Simulation summary

formula & symmetry & system & expt. & theory & remark & result \\
\hline
MoVTe$_4$ & P$\bar{6}$m2, hexagonal & +1.5% (0001) biaxial strain & - & DFT-r2SCAN & - & density of electronic states g(E) within roughly 0.2 eV on either side of the Fermi level 0.171 states/eV per atom; spin polarisation of the electronic states near the Fermi level 54.96 %; largest on-site spin moment 1.293 μ_B \\
CsRbSnF$_6$ & P$\bar{3}$m1, trigonal & P$\bar{3}$m1 atomic arrangement with 100% mixed pairs & - & DFT (LDA) & doubtful & frequency of the highest optical mode at Γ in the computed cell 542.0 cm⁻¹ \\
Ti$_3$VC$_2$N$_2$ & Cm, monoclinic & - & - & PW91 & - & mean atomic volume 10 Å³ per atom \\
Re2SeTe3 & P3m1, no. 156 & - & - & DFT-PBEsol & doubtful: it includes the strain energy of another functional's geometry & heat of formation 0.1 eV/atom \\
zinc-blende CdS & F$\bar{4}$3m, cubic & - & a = 5.818 Å (β (cubic)), density 4.82 g/cm³ (cubic) & PBE+D3(BJ) & - & a 5.864 Å; density 4.758 g/cm3; mean nearest-neighbour (NN) spacing 2.539 Å; minimum pair distance r$_{min}$ around Cd sites 2.539 Å \\
TaNbCN & R3m, rhombohedral & - & - & WC & - & density of electronic states g(E) within roughly 0.2 eV on either side of the Fermi level 0.297 states/eV per atom; average v$_F$ 7.853 10⁵ m/s \\
Sn$_3$HfZr$_2$O$_9$ & Cmmm, orthorhombic & - & - & DFT-PBEsol & - & directional harmonic mean hole mass ⟨1/m$_h$*⟩⁻¹ 0.395 mₑ \\
BaCaNb$_2$O$_6$ & P4/mmm, tetragonal & strained +5.4% in shear between [001] and [110] & - & r²SCAN+D3(BJ)-ATM & - & theoretical E$_{gap}$ 0.0 eV \\
Ga$_2$NAs & P3m1, trigonal & constrained to the Ga$_2$NP lattice & - & DFT-PBEsol & - & mean nearest-neighbour (NN) spacing 2.052 Å; mean distance d$_{avg}$ of the 4 nearest atoms from the As site 2.318 Å \\
Te-I & - & -2% (0001) biaxial strain & - & PBE+D3(BJ) & - & frequency of the lowest Γ-point optical mode (negative values denote imaginary frequencies) 78.95 cm⁻¹ \\
ordered Ga$_{0.75}$In$_{0.25}$N & Pm$\bar{3}$m, cubic & - & - & WC & - & density of electronic states g(E) within roughly 0.2 eV on either side of the Fermi level 0.071 states/eV per atom \\
Al$_2$Cu & I4/mmm, tetragonal & at p = 6 GPa & Al2Cu (I4/mcm) at ambient pressure: volume 14.96 Å³/atom (diffraction) & EAM (force field) & - & mean atomic volume 13 Å³ per atom \\
Sc2YGaN4 & Pmmm & - & - & WC & doubtful & m$_e$* 0.22 mₑ \\
rock-salt TiN & Fm-3m & - & C44 170 GPa (cubic), Poisson's ratio 0.25, longitudinal speed of sound 9.4 km/s (Brillouin scattering), transverse speed of sound 5.72 km/s (Brillouin scattering), Debye temperature 636 K (B1, calorimetric, computed per mole of metal atoms only, low-temperature specific heat) & DFT-PBEsol & - & stiffness matrix element C44 169.9 GPa; Poisson's ratio from the Hill-averaged bulk and shear moduli 0.228; polycrystalline longitudinal sound velocity 10.14 km s⁻¹; polycrystalline transverse sound velocity 6.017 km s⁻¹; elastic Debye temperature θ$_D$ 943.6 K \\
Mg7PbSe6Te2 & Amm2 & - & - & DFT-PBEsol & - & m$_e$* 0.55 mₑ \\
ordered CdSe$_{0.5}$Te$_{0.5}$ & R3m, rhombohedral & - & - & DFT (LDA) & - & frequency of the lowest Γ-point optical mode (negative values denote imaginary frequencies) 30.17 cm⁻¹ \\
CsCl-type PtMn & - & at p = 10 GPa & - & DFT-PBE & without LO-TO splitting & top zone-centre optical mode 218 cm⁻¹ \\
Sc3InAlN5 & R3m & - & - & PET-OMat-S (machine-learned potential) & - & frequency of the lowest Γ-point optical mode (negative values denote imaginary frequencies) 94.68 cm⁻¹ \\
ordered Mg$_{0.75}$Zn$_{0.25}$O & R$\bar{3}$m, rhombohedral & - & - & AM05 & - & theoretical smallest direct gap 3.267 eV \\
Sn$_3$In$_2$O$_6$ & I4/mmm, tetragonal & - & - & DFT-r2SCAN & - & directional harmonic mean hole mass ⟨1/m$_h$*⟩⁻¹ 0.665 mₑ \\
La$_3$Ti$_2$N$_3$O$_4$ & I$\bar{4}$m2, tetragonal & - & - & r²SCAN+D3(BJ) & - & m$_e$* 0.49 mₑ \\
In$_6$AsSb$_5$ & P$\bar{4}$m2, tetragonal & - & - & PET-OMat-S (machine-learned potential) & - & mean atomic volume 35 Å³ per atom \\
HgSnS$_2$ & P4/mmm, tetragonal & - & - & PW91 & - & density of electronic states g(E) within roughly 0.2 eV on either side of the Fermi level 0.216 states/eV per atom; average v$_F$ 7.801 10⁵ m/s \\
ordered W$_{0.5}$Mo$_{0.5}$ & Cmmm, orthorhombic & - & - & DFT-PBEsol & - & density of electronic states g(E) within roughly 0.2 eV on either side of the Fermi level 0.541 states/eV per atom \\
CoRhAl & P3m1, trigonal & - & - & DFT-PBE & - & magnetic moment 0.3 Bohr magnetons per atom \\
TaWN2 & Imm2 & - & - & DFT-PBE & - & heat of formation -0.6 eV/atom \\
Zn$_2$TiGeO$_6$ & R3, rhombohedral & - & - & rigid-ion Morse (force field) & - & shear modulus (VRH average) 79.88 GPa; aggregate Young's modulus Y (VRH) 208.4 GPa; stiffness matrix element C11 356.8 GPa; stiffness matrix element C12 139.9 GPa; stiffness matrix element C13 82.92 GPa; stiffness matrix element C33 294.8 GPa \\
ordered Ge$_{0.5}$Si$_{2.5}$N$_4$ & Pm, monoclinic & +2% (001) biaxial strain & - & DFT-PBEsol & - & mean atomic volume 11 Å³ per atom \\
InGaPSb & Pmm2, orthorhombic & -2.4% (001) biaxial strain & - & PET-OMAD-S+D3(BJ) (machine-learned potential) & - & strain energy per atom 7.149 meV atom⁻¹; average in-plane stress (σ$_{xx}$ + σ$_{yy}$)/2 (tensile > 0) -1.883 GPa \\
Li$_2$FeMn$_3$O$_8$ & R$\bar{3}$m, rhombohedral & - & - & PBE+U & - & magnetic moment 1.1 Bohr magnetons per atom \\
WMoS$_2$Se$_2$ & P$\bar{6}$m2, hexagonal & - & - & DFT (LDA) & - & m$_e$* 0.48 mₑ \\
ZrMoN$_2$ & P$\bar{3}$m1, trigonal & -1.5% (11$\bar{2}$0) biaxial strain & - & DFT-PBEsol & - & ε$_⊥$ (normal to the (11$\bar{2}$0) plane) 1.201 % \\